First-principles data

According to rev-vdW-DF2, La2OIBr in C2/m has a density of states within about 0.2 eV of the Fermi energy of 0.993 states/eV per atom.
At the r²SCAN level, MoB-type WB (+1.5% uniaxial strain along [100]) shows a density of states within about 0.2 eV of the Fermi energy of 0.281 states/eV per atom, an elastic strain energy of 3.040 meV atom⁻¹ and a uniaxial tensile stress (negative in compression) of 6.481 GPa.
At the r²SCAN level, Rb3NbSe3Te in Cc shows a hole conductivity effective mass (directional harmonic mean) of 1.925 mₑ and a configurational energy (R3m ordering taken as zero) of 1.183 meV atom⁻¹.
At the MS-PBEl level, Ta7Ti in P4/mmm (+2% uniaxial strain along [001], other dimensions held) shows a density of states within about 0.2 eV of the Fermi energy of 1.569 states/eV per atom.
According to MACE-MPA-0 (machine-learned potential), Cu4RbCsAs2 in Pmm2 has a ΔHf of -0.2 eV atom⁻¹.
According to r2SCAN+D4+SOC, C2N2Te2Se in Pnma (at 1 GPa) has a calculated energy gap of 1.3 eV.
According to r²SCAN, ReTa4Te10 in Cm (-2% biaxial strain in the (001) plane) has a density of states within about 0.4 eV of the Fermi energy of 0.463 states/eV per atom.
According to HSE, Li5MnPt6 in Immm (spins alternating (001) planes) has a density of states within about 0.4 eV of the Fermi energy of 0.253 states/eV per atom and a largest single-site spin moment (m_max) of 4.197 μB.
At the r²SCAN level, CuAg3S2 in I4_1/a (+1.6% biaxial strain in the (001) plane) shows an electron band mass of 0.44 mₑ.
According to GGA-PBEsol, Ni6PdPt2Fe3 in Pmm2 has a ΔHf of -0.1 eV atom⁻¹.
According to MACE-MPA-0 (machine-learned potential), TiPbSr2O6 in P4mm (remark: doubtful: it relaxed to a cell whose proportions differ from the given one's by over 8%; without LO-TO splitting) has a highest-frequency Γ mode without LO–TO splitting of 801 1/cm.
According to HSE, NbKN2 in Fd-3m (on the lattice of KVN2) has a calculated min. direct gap of 3.192 eV.
At the r²SCAN level, Ga3PtRu2 in P4/mmm shows a ΔHf of -0.5 eV atom⁻¹.
According to rev-vdW-DF2, Sn4S5Se2Te in P3m1 has a ΔHf of -0.4 eV atom⁻¹.
At the GGA-PBEsol level, Pd3PtFe2Re4 in P4mm (on the lattice of Re4Fe2PtNi3) shows an average nearest-neighbor distance of 2.525 Å and an average first-shell bond length around the Pd site of 2.710 Å.
Measurements on C10H8Cl2CuI2N2 (P-1) find a volume of 13.66 Å³/atom (120 K, diffraction). At the r2SCAN+D3(BJ) level, C10H8Cl2CuI2N2 in P-1 shows a cell volume per atom of 13 Å³/atom.
At the MACE-MPA-0 (machine-learned potential) level, ZnPbSn2O6 in R3 shows a single-crystal elastic constant C44 of 53.65 GPa, a Poisson's ratio (Hill) of 0.315, a longitudinal wave velocity of the polycrystalline aggregate of 5.362 km/s, a vt (polycrystal) of 2.787 km/s and an elastic-constant Debye temperature TD of 394.0 K.
According to PET-OMAD-S (machine-learned potential), Al3B5Sb5As3 in P3m1 has a single-crystal elastic constant C44 of 36.47 GPa, a Poisson's ratio (Hill) of 0.275, a HV (empirical estimate) of 6.392 GPa, a longitudinal wave velocity of the polycrystalline aggregate of 5.169 km/s, a vt (polycrystal) of 2.879 km/s and an elastic-constant Debye temperature TD of 353.5 K.
According to SevenNet-0 (machine-learned potential), TiAlCu3 in R3m (R3m order with 50% unlike pairs) has a cell volume per atom of 13 Å³/atom.
At the GGA-PBEsol level, Lu3Bi3Al2N in Fmm2 shows a ΔHf of -0.4 eV atom⁻¹.
At the GGA-PBEsol level, Sc6WO12 in R-3 (-1.2% biaxial strain in the (0001) plane) (remark: doubtful) shows an electron band mass of 3.51 mₑ.
According to HSE, Ge2Sb2Se5 in Cm (+0.5% uniaxial strain along [100]) (remark: doubtful: the cells may differ in a second way, such as a distortion that only some of them made, so their differences needn't come from the stated change) has a calculated energy gap of 0.3 eV.
According to GGA-PBEsol, MgBe2BaB2O6F2 in P-3 has a ΔHf of -3.0 eV atom⁻¹.
According to PBEsol+SOC, Al2NiSr in Cmcm has a density of states within about 0.2 eV of the Fermi energy of 0.508 states/eV per atom.
At the MS-PBEl level, C7H6N4Se in P-1 (remark: doubtful: it includes the strain energy of another functional's geometry) shows a ΔHf of 0.1 eV atom⁻¹.
At the SevenNet-0 (machine-learned potential) level, Al2Ti2C3 in C2/m (+4.5% shear strain between [001] and [010]) shows an elastic strain energy of 6.618 meV atom⁻¹ and a stress in shear of 4.020 GPa.
According to WC, Mo4Nb5 in P-3m1 has a density of states within about 0.2 eV of the Fermi energy of 0.610 states/eV per atom.
According to DD-PBE0, Sr2TeBr2 in R-3m has a calculated energy gap of 4.4 eV.
At the r²SCAN level, InSc3N2 in P6_3/mmc shows a ΔHf of -1.7 eV atom⁻¹.
According to GFN1-xTB (tight binding), Si2C3 in R3m (at 6 GPa) (remark: doubtful: it relaxed to a cell whose proportions differ from the given one's by over 8%) has a cell volume per atom of 10 Å³/atom.
According to MEAM (force field), PdAl2 in Fm-3m (-1% biaxial strain in the (110) plane) has an elastic strain energy of 1.166 meV atom⁻¹ and an average in-plane normal stress (+ tensile, − compressive) of -1.235 GPa.
At the GGA-PBEsol level, FeZr2Hf4As2 in Amm2 (-3% uniaxial strain along [010], other dimensions held) shows a density of states within about 0.2 eV of the Fermi energy of 0.894 states/eV per atom, an elastic strain energy of 12.83 meV atom⁻¹ and a uniaxial tensile stress (negative in compression) of -7.562 GPa.